DFT results

| compound | symmetry | system | method | remark | result | measured |
|---|---|---|---|---|---|---|
| rutile GeO2 | P42/mnm | (001) surface, 8.7 Å film | PBE | - | mean distance to the nearest neighbour 1.845 Å; distance between the film's outermost nuclei 7.657 Å; shortest distance between two atoms 1.816 Å | - |
| hcp hafnium metal | P63/mmc | (10-10) surface plane, t_film = 10.9 Å | r²SCAN | - | work function 3.9 eV | Hf (P63/mmc): work function 3.9 eV (commercially pure, 0.2-3% Zr) |
| Cd2Zn3S3Se2 | R3m | - | PET-OMat-S (machine-learned potential) | - | energy of formation -0.7 eV/atom | - |
| WMoS2Te2 | Cm | - | rVV10 | - | mean electron mass 0.55 m_e | - |
| ZnGePAs | R3m | (11-20) surface, 3.9 Å film | LDA | - | electron affinity 4.4 eV | - |
| ordered Sb2Se0.5Te2.5 | P2/m | freestanding sheet, 3-layer-thick film | r²SCAN+D3(BJ) | doubtful | cleavage energy 0.3 J/m2 | - |
| Si3C | R3m | - | r²SCAN | - | density of states within about 0.2 eV of the Fermi level 0.156 states/eV per atom; mean Fermi velocity 6.329 10⁵ m/s | - |
| ordered Hf0.5Ti0.5Si | - | (010) slab, thickness t ≈ 10 Å (ordered-cell indices), Ta substitution at the outermost Hf sites | PBE | - | work function 4.3 eV | - |
| gallium(III) antimonide | P3m1 | V_Ga^0, 36-atom supercell, Sb-rich conditions | PBEsol | doubtful | defect formation energy 1.6 eV | - |
| zinc aluminum selenide | I-4 | - | LDA | - | volume 23 Å³/atom | volume 23.58 Å³/atom (diffraction) |
| hcp metallic silver | P63/mmc | (10-10) surface plane, t_film = 9.9 Å | PBEsol | - | mean distance to the nearest neighbour 2.819 Å; distance between the film's outermost nuclei 8.074 Å; shortest distance between two atoms 2.797 Å | - |
| tellurantimony (diantimony tritelluride) | - | V_Te^0 (3-fold site), +3% biaxial (0001) strain, 35-atom supercell, Te-rich conditions | PET-OMat-S+D3(BJ) (machine-learned potential) | - | defect formation energy 1.4 eV | - |